DFT results

Q: What does PBEsol+DMFT give for CoPtSi4 in P4/mmm (at 6 GPa)?
A: The largest local d moment surviving at long times in the paramagnet is 0.027 μB, the maximum short-time (τ = 0) d-shell moment is 1.270 μB and the quasiparticle mass renormalization is 1.040.

Task: estimate the rVV10 result for trigonal Mo3S5Te3Zr in P3m1, no. 156.
Answer: bulk elastic modulus 47 GPa

Q: What does BEEF-vdW give for tetragonal Cd3Pt in P4/mmm, no. 123?
A: The theoretical Eg is 0.00 eV.

Experiment gives YVO4 (I41/amd) a band gap of 3.8 eV (zircon, single crystal, optical absorption and reflectance).
Task: estimate the DFT-HSE06 result for YVO4 in I41/amd.
Answer: theoretical direct band gap 4.463 eV

Task: estimate the PET-OMat-S (machine-learned potential) result for cubic AlMoNiTa in F-43m, no. 216 (remark: without LO-TO splitting).
Answer: highest phonon wavenumber at q = 0 (without LO–TO splitting) 290 cm^-1

Q: What does WC give for orthorhombic MnTi3 in Immm, no. 71?
A: The theoretical Eg is 0.00 eV.

Task: estimate the rVV10 result for VBrCl in P3m1 (remark: not the ground state).
Answer: ΔHf -1.21 eV atom⁻¹

Q: What does DFT-r2SCAN give for tetragonal N4Ta3W3 in P4mm, no. 99?
A: The ΔHf is -0.76 eV atom⁻¹.

In experiments on unstrained InS (orthorhombic, Pnnm), the smallest direct gap is 2.58 eV (single crystal, 10 K, optical absorption).
Q: What does DFT-PBEsol give for orthorhombic indium monosulfide (InS) in Pnnm, no. 58 (-0.5% (100) biaxial strain)?
A: The theoretical direct band gap is 1.519 eV.

Q: What does DFT-r2SCAN give for orthorhombic Pb2S3Sn in Immm, no. 71?
A: The volume per atom is 26.0 Å³ per atom.

Q: What does DFT-PBEsol give for D019 Co3W in P63/mmc, no. 194 (-1.5% (10-10) biaxial strain)?
A: The lowest optical phonon frequency at Γ (imaginary shown as negative) is 108.8 cm^-1.

Q: What does PET-OMAD-S (machine-learned potential) give for BePbPAs in I212121 (remark: without LO-TO splitting)?
A: The highest phonon wavenumber at q = 0 (without LO–TO splitting) is 567 cm^-1.

Q: What does DFT-HSE06 give for trigonal C3Ge2Si in P3m1, no. 156?
A: The theoretical Eg is 2.24 eV.

Q: What does rVV10 give for trigonal MoNbSe3Te in P3m1, no. 156?
A: The lowest optical phonon frequency at Γ (imaginary shown as negative) is 20.54 cm^-1.

Task: estimate the DFT-r2SCAN result for rhombohedral Al2In3P4Sb in R3m, no. 160 (+3% (0001) biaxial strain) (remark: without LO-TO splitting).
Answer: highest phonon wavenumber at q = 0 (without LO–TO splitting) 431 cm^-1

Q: What does PET-OMat-S (machine-learned potential) give for tetragonal Al2GaInN4 in P-42m, no. 111 (-1% (001) biaxial strain)?
A: The strain energy is 1.890 meV/atom and the avg. in-plane stress (+ = tension) is -2.533 GPa.

Q: What does PET-OMat-S (machine-learned potential) give for tetragonal AgHfNb in P4/nmm, no. 129?
A: The Hill shear modulus is 46.73 GPa, the VRH-averaged elastic modulus E is 124.6 GPa, the c11 is 171.7 GPa, the c12 is 103.9 GPa, the c13 is 96.38 GPa and the c33 is 179.8 GPa.

Q: What does optB88-vdW give for tetragonal CaNTl in P4/nmm, no. 129?
A: The ΔHf is -0.68 eV atom⁻¹.

Q: What does PBEsol+D3(BJ) give for LaSF in P-6m2?
A: The ΔHf is -3.18 eV atom⁻¹.

Q: What does DFT-HSE06 give for tetragonal Al2TaZn in I-4m2, no. 119?
A: The ΔHf is -0.22 eV atom⁻¹.

Task: estimate the DFT-r2SCAN result for monoclinic Al2BN3 in Cc, no. 9 (-2% (100) biaxial strain) (remark: without LO-TO splitting).
Answer: highest phonon wavenumber at q = 0 (without LO–TO splitting) 898 cm^-1

Q: What does MACE-MPA-0 (machine-learned potential) give for tetragonal CdK2O4Sn in I-4, no. 82 (remark: doubtful: it relaxed to a cell whose proportions differ from the given one's by over 8%)?
A: The c44 is 22.65 GPa, the Voigt-Reuss-Hill Poisson ratio ν_VRH is 0.356, the polycrystalline P-wave velocity is 3.785 km/s, the speed of sound (shear waves, polycrystal) is 1.789 km/s and the Debye temperature (elastic) is 223.0 K.

Q: What does PET-OMat-S (machine-learned potential) give for ε1-copper germanide (-0.75% (001) biaxial strain)?
A: The volume per atom is 12.6 Å³ per atom.

Q: What does DFT-r2SCAN give for RuAl3 in Pm-3n?
A: The mass per unit volume is 5.239 g/cm3, the average nearest-neighbor distance is 2.506 Å, the lattice parameter a is 4.868 Å and the average Ru-site bond length (12 nearest neighbors) is 2.721 Å.